First-principles data

Task: estimate the r2SCAN meta-GGA result for AlInCuLiTe4 [I-4, No. 82] ([110] axis strained uniaxially by +1%) (remark: without LO-TO splitting).
Answer: highest zone-center phonon 352 cm⁻¹

Q: What does DFT-LDA give for Sc2ZrN3 [Immm] (-1% uniaxial strain along [010])?
A: The density of states within about 0.2 eV of the Fermi level is 0.179 states/eV per atom, the energy relative to the unstrained cell is 1.723 meV/atom and the uniaxial stress, positive in tension is -5.134 GPa.

Q: What does HSE06 hybrid DFT give for SnAg2BeTe4 [I-4, No. 82]?
A: The highest zone-centre vibration of the computed cell is 432.1 cm⁻¹.

Q: What does r2SCAN meta-GGA give for KBrCl2 [P6_3/mmc, No. 194] (remark: doubtful)?
A: The hole mass (harmonic mean over directions) is 2.478 m_e.

Task: estimate the DFT (PBEsol) result for KHgF [P4/nmm].
Answer: elastic constant C33 18.37 GPa, elastic constant C44 3.93 GPa, Poisson's ratio (Hill average) 0.317, longitudinal speed of sound in a polycrystal 2.164 km/s, transverse speed of sound in a polycrystal 1.119 km/s and elastic Debye temperature 130.3 K

Q: What does r2SCAN meta-GGA give for Pb2RuBaO6 [R-3, No. 148] (constrained to the CaRuPb2O6 lattice)?
A: The mean distance to the nearest neighbour is 2.033 Å and the mean distance from the Ba site to its 6 nearest neighbours is 2.466 Å.

Task: estimate the r2SCAN meta-GGA result for Be2ZnCdSe4 [Pm].
Answer: density 5.047 g/cm³, mean distance to the nearest neighbour 2.307 Å, lattice constant a 5.523 Å, lattice constant b 3.866 Å, lattice constant c 7.885 Å and β of the conventional cell 90.02 °

Q: What does HSE06+D3 give for SbSeBr [P3m1]?
A: The volume is 30.3 Å³ per atom.

Task: estimate the PET-OMat-S (machine-learned potential) result for Nb3AlC [Pm-3m] (remark: without LO-TO splitting).
Answer: highest zone-center phonon 650 cm⁻¹

Q: What does HSE12 give for Zn2Co2Ge [P-3m1, No. 164]?
A: The density of states within about 0.2 eV of the Fermi level is 0.328 states/eV per atom.

Task: estimate the HSE06 hybrid DFT result for ZnMg3Te4 [P-43m, No. 215].
Answer: volume 32.6 Å³ per atom

Task: estimate the r2SCAN+D3(BJ) result for AgCa4As [P2/m, No. 10].
Answer: lowest optical phonon at the zone centre (negative if imaginary) 40.97 cm⁻¹

Task: estimate the HSE06 hybrid DFT result for InN [F-43m, No. 216] ([111] axis strained uniaxially by +1.2%).
Answer: calculated band gap 0.44 eV
Experiment gives unstrained InN (zincblende, F-43m) a band gap of 0.61 eV (direct).

Q: What does r2SCAN+rVV10 give for WRh3 [P63/mmc]?
A: The volume is 13.9 Å³ per atom.
In experiments on it, the volume is 14.00 Å³/atom (diffraction).

Q: What does MACE-MPA-0 (machine-learned potential) give for Pd4PtNiMg6 [I4/mmm, No. 139] ([001] axis strained uniaxially by +0.8%) (remark: doubtful: it relaxed to a cell whose proportions differ from the given one's by over 8%)?
A: The lowest optical phonon at the zone centre (negative if imaginary) is 73.54 cm⁻¹.

Q: What does DFT-LDA give for YSbV2O8 [I-4m2]?
A: The volume is 13.0 Å³ per atom.

Task: estimate the HSE06+D3(BJ) result for H4SnN2F2 [C2/m, No. 12].
Answer: lowest optical phonon at the zone centre (negative if imaginary) 123.3 cm⁻¹

Q: What does r2SCAN meta-GGA give for CuMoFr2I6 [Fm-3m, No. 225] (remark: not the ground state)?
A: The formation energy is -0.97 eV per atom.

Task: estimate the r2SCAN meta-GGA result for IrNbP [P-62m, No. 189].
Answer: resistivity from phonons at 300 K (in the basal plane) 217.6 μΩ cm, resistivity from phonons at 300 K (along c) 185.4 μΩ cm, electron-phonon coupling constant λ 0.906 and electrons' mean free path at 300 K 1.832 nm

Task: estimate the DFT-LDA result for PbN3Cl [P2_1/m, No. 11] ([001] axis strained uniaxially by +0.8%).
Answer: calculated band gap 2.77 eV

Q: What does HSE03 give for Pd4Si [Cmmm, No. 65]?
A: The density of states within about 0.2 eV of the Fermi level is 0.305 states/eV per atom.

Task: estimate the EAM (force field) result for L12 Pt3Ti ([111] axis strained uniaxially by -1%).
Answer: energy relative to the unstrained cell 0.884 meV/atom and uniaxial stress, positive in tension -1.863 GPa

Task: estimate the HSE06 hybrid DFT result for Rb2CsTeF [P4/mmm, No. 123].
Answer: calculated smallest direct gap 2.958 eV

Q: What does r2SCAN+SOC give for NbVCN [P-6m2]?
A: The density of states within about 0.2 eV of the Fermi level is 0.472 states/eV per atom, the largest spin moment on one atom is 0.762 μB and the largest orbital moment on one atom, in size is 0.024 μB.

Q: What does DFT (PBEsol) give for Ir2MnTa [I-4m2, No. 119] (remark: not the ground state)?
A: The lowest optical phonon at the zone centre (negative if imaginary) is 116.1 cm⁻¹.

Q: What does DFT (PBEsol) give for BaCaBeSb2 [Cmc21] (at 1.5 GPa)?
A: The lowest optical phonon at the zone centre (negative if imaginary) is 54.29 cm⁻¹.

Q: What does r2SCAN meta-GGA give for NiHf2S4 [Cm, No. 8] (remark: doubtful: the gap is so narrow that the bands may be inverted)?
A: The hole mass (harmonic mean over directions) is 0.473 m_e.

Task: estimate the HSE06 hybrid DFT result for Na2K2CsH5 [C2/m, No. 12].
Answer: calculated band gap 3.55 eV

Q: What does HSE06 hybrid DFT give for CoLa2Ba [R3m, No. 160]?
A: The density of states within about 0.2 eV of the Fermi level is 0.795 states/eV per atom and the mean Fermi velocity is 3.422 10⁵ m/s.

Task: estimate the r2SCAN+SOC result for Al2SbAs [P4/mmm] (+1.2% uniaxial strain along [110]).
Answer: volume 21.1 Å³ per atom

Task: estimate the HSE06 hybrid DFT result for VTi3 [Cmcm, No. 63].
Answer: volume 16.2 Å³ per atom

Task: estimate the HSE06 hybrid DFT result for Sb2Te3 [P21/m].
Answer: mean distance from the Te site to its first shell of neighbours 3.064 Å